First-principles data

Ba2AgCu [P-1], neutral C interstitial, 32-atom cell by DFT (r2SCAN) => density of electronic states g(E) within roughly 0.4 eV on either side of the Fermi level 0.690 states/eV per atom
pyroxene-type GaBiO$_3$(001) surface, 19.8 Å thick layer by hybrid DFT (HSE06) => surface energy γ 1.37 J m-2
monoclinic GeSi$_8$C [Cm, #8] by DFT-PBEsol => a 6.431 Å, cell parameter along the b axis 3.717 Å, c-axis length 15.45 Å, mass density 2.808 g cm⁻³, mean nearest-neighbour (NN) spacing 2.221 Å, average distance d$_{avg}$ from Ge to the 4 nearest atoms 2.341 Å
monoclinic VMg$_5$O$_6$ [C2/m, #12] by BEEF-vdW => computed widest band gap in the vicinity of the Fermi level 1.196 eV, computed energy of the lowest unoccupied state relative to the highest occupied state 1.196 eV
monoclinic PbMgKCs [P2$_1$/m, #11], Li-on-Mg substitution (LiMg), 1 of 8 replaced by DFT (r2SCAN) => a 7.111 Å, cell parameter along the b axis 6.662 Å, c-axis length 7.771 Å, doped-site bond distance d$_{avg}$, averaged over the 2 nearest neighbours 2.817 Å, relative change in volume per atom -0.225 %
cubic FeZr [Pm$\bar{3}$m, #221], neutral Fe vacancy (VFe), 32-atom supercell, Zr-rich conditions by DFT (r2SCAN) (remark: doubtful: the cells may be in different spin or electronic states, so their differences needn't come from the stated change) => formation energy E$_f$ 0.09 eV
theta-Al$_2$O$_3$ by revTPSS => computed widest band gap in the vicinity of the Fermi level 4.759 eV, computed energy of the lowest unoccupied state relative to the highest occupied state 4.759 eV; vs expt.: band gap 7.4 eV (θ)
orthorhombic GeO$_2$ [Pna2$_1$, #33] by hybrid DFT (HSE06) => computed E$_g$ (direct) 5.778 eV; vs expt.: GeO2 (rutile, P42/mnm): band gap 4.68 eV
rhombohedral PdMnTe$_2$ [R3m, #160], P-on-Te substitution (PTe) (next to 3 Mn and 1 Pd), 1 of 14 replaced by HSEsol => total spin magnetic moment of the cell 24.16 μB, largest single-site spin moment (m$_{max}$) 4.342 μB
InSb$_3$Se$_4$Te$_2$, 2D sheet by DFT (r2SCAN) => computed bandgap energy 0.79 eV
rhombohedral Cu$_2$AgNi [R$\bar{3}$m, #166] by DFT (r2SCAN) (remark: without LO-TO splitting) => highest-frequency Γ mode without LO–TO splitting 271 cm⁻¹
hexagonal Sn$_3$Ba [P6$_3$/mmc, #194] by DFT (r2SCAN) => average volume per atom 32.5 A^3/atom; vs expt.: volume 30.93 Å³/atom (120 K, diffraction)
tetragonal Al$_2$Se$_3$ [I4$_1$md, #109], neutral Se vacancy (VSe) (2-fold site), supercell of 30 atoms by DFT (r2SCAN) => computed widest band gap in the vicinity of the Fermi level 1.248 eV, computed energy of the lowest unoccupied state relative to the highest occupied state 1.248 eV; vs expt.: undoped Al2Se3 (wurtzite, P63mc): band gap 3.1 eV (298 K)
cubic CaSrBa$_2$(110) surface [F$\bar{4}$3m, #216], 16.6 Å thick layer by DFT (LDA) => vacuum work function 2.69 eV
triclinic In$_4$SiGeS$_{10}$ [P1, #1] by hybrid DFT (HSE06) => computed bandgap energy 2.83 eV
trigonal Al$_2$NbHf$_3$C$_2$ [P3m1, #156], Zn-on-Al substitution (ZnAl) (next to 6 Al, 3 Hf and 3 Nb), 1 of 8 replaced by hybrid DFT (HSE06) => energy of substitution 0.87 eV